{"formula": "rhombohedral Bi3InS6", "sg": "No. 160", "xc": "r2SCAN+rVV10", "hydrostatic pressure coefficient of the energy gap [meV/GPa]": -137, "computed band gap volume deformation potential [eV]": 4.20, "computed slope of the minimum direct gap vs. ln(V/V0) [eV]": 4.20, "inverse volume compressibility [GPa]": 30.8}
{"formula": "orthorhombic SrLaAuTeSe2", "sg": "No. 63", "xc": "r2SCAN+rVV10", "hydrostatic pressure coefficient of the energy gap [meV/GPa]": 21.3, "computed band gap volume deformation potential [eV]": -0.84, "computed slope of the minimum direct gap vs. ln(V/V0) [eV]": -0.88, "inverse volume compressibility [GPa]": 39.7}
{"formula": "orthorhombic SmCrO3", "xc": "r2SCAN+U", "remark": "4f levels left out; 4f moments left out", "hydrostatic pressure coefficient of the energy gap [meV/GPa]": 5.5, "computed band gap volume deformation potential [eV]": -1.11, "computed slope of the minimum direct gap vs. ln(V/V0) [eV]": -1.42, "fractional change in magnetic moment per fractional change in volume": 0.25, "inverse volume compressibility [GPa]": 200}
{"formula": "monoclinic Sr2NbMoO6", "sg": "No. 14", "xc": "r2SCAN+U", "hydrostatic pressure coefficient of the energy gap [meV/GPa]": -16.7, "computed band gap volume deformation potential [eV]": 2.82, "computed slope of the minimum direct gap vs. ln(V/V0) [eV]": 2.48, "fractional change in magnetic moment per fractional change in volume": 0.25, "inverse volume compressibility [GPa]": 169}
{"formula": "Y3MnInS7", "sg": "P63", "xc": "r2SCAN", "hydrostatic pressure coefficient of the energy gap [meV/GPa]": -33.1, "computed band gap volume deformation potential [eV]": 1.84, "computed slope of the minimum direct gap vs. ln(V/V0) [eV]": 1.77, "fractional change in magnetic moment per fractional change in volume": 0.13, "inverse volume compressibility [GPa]": 55.7}
{"formula": "monoclinic CsRbCO3", "sg": "No. 15", "xc": "r2SCAN", "hydrostatic pressure coefficient of the energy gap [meV/GPa]": 198, "computed band gap volume deformation potential [eV]": -5.72, "computed slope of the minimum direct gap vs. ln(V/V0) [eV]": -5.72, "inverse volume compressibility [GPa]": 28.9}
{"formula": "KTiF4", "sg": "Pnma", "xc": "r2SCAN+U", "hydrostatic pressure coefficient of the energy gap [meV/GPa]": 5.4, "computed band gap volume deformation potential [eV]": -0.19, "computed slope of the minimum direct gap vs. ln(V/V0) [eV]": -0.19, "fractional change in magnetic moment per fractional change in volume": 0.02, "inverse volume compressibility [GPa]": 35.3}
{"formula": "GeSi2Se6", "sg": "C2/c", "xc": "r2SCAN+rVV10", "hydrostatic pressure coefficient of the energy gap [meV/GPa]": 24.5, "computed band gap volume deformation potential [eV]": -0.64, "computed slope of the minimum direct gap vs. ln(V/V0) [eV]": -0.64, "inverse volume compressibility [GPa]": 26.3}
{"formula": "ZnO", "sg": "R3m", "xc": "r2SCAN", "hydrostatic pressure coefficient of the energy gap [meV/GPa]": 9.6, "computed band gap volume deformation potential [eV]": -1.44, "computed slope of the minimum direct gap vs. ln(V/V0) [eV]": -1.44, "inverse volume compressibility [GPa]": 150, "measured": "ZnO (P63mc): pressure slope of the gap 23.5 meV/GPa; ZnO (wurtzite, P63mc): bulk modulus 142.56 GPa (single crystal, 298 K, adiabatic, Hill average, ultrasonic pulse)"}
{"formula": "Ag2ZrTe3", "sg": "C2/m", "xc": "r2SCAN+rVV10", "hydrostatic pressure coefficient of the energy gap [meV/GPa]": -60.0, "computed band gap volume deformation potential [eV]": 2.37, "computed slope of the minimum direct gap vs. ln(V/V0) [eV]": 1.54, "inverse volume compressibility [GPa]": 39.5}
{"formula": "YAg3P2S8", "sg": "C2/c", "xc": "r2SCAN", "hydrostatic pressure coefficient of the energy gap [meV/GPa]": -12.8, "computed band gap volume deformation potential [eV]": 0.50, "computed slope of the minimum direct gap vs. ln(V/V0) [eV]": 0.59, "inverse volume compressibility [GPa]": 39.3}
{"formula": "hexagonal CdO", "sg": "No. 176", "xc": "r2SCAN", "hydrostatic pressure coefficient of the energy gap [meV/GPa]": 0.2, "computed band gap volume deformation potential [eV]": -0.02, "computed slope of the minimum direct gap vs. ln(V/V0) [eV]": -0.02, "inverse volume compressibility [GPa]": 81.2, "measured": "CdO (Fm-3m): bulk modulus 147 GPa (powder, high-pressure X-ray diffraction)"}
{"formula": "In4GeS4", "sg": "Pa-3", "xc": "r2SCAN", "hydrostatic pressure coefficient of the energy gap [meV/GPa]": 82.8, "computed band gap volume deformation potential [eV]": -2.71, "computed slope of the minimum direct gap vs. ln(V/V0) [eV]": -2.71, "inverse volume compressibility [GPa]": 32.8}
{"formula": "orthorhombic SrYO(BO3)", "sg": "No. 62", "xc": "r2SCAN", "hydrostatic pressure coefficient of the energy gap [meV/GPa]": 43.0, "computed band gap volume deformation potential [eV]": -4.36, "inverse volume compressibility [GPa]": 101}
{"formula": "BaAs2O6", "sg": "C2/c", "xc": "r2SCAN", "hydrostatic pressure coefficient of the energy gap [meV/GPa]": 27.3, "computed band gap volume deformation potential [eV]": -1.80, "computed slope of the minimum direct gap vs. ln(V/V0) [eV]": -1.80, "inverse volume compressibility [GPa]": 65.8}
{"formula": "tetragonal MgSc2Se4", "sg": "No. 122", "xc": "r2SCAN", "hydrostatic pressure coefficient of the energy gap [meV/GPa]": -13.3, "computed band gap volume deformation potential [eV]": 0.71, "inverse volume compressibility [GPa]": 53.8}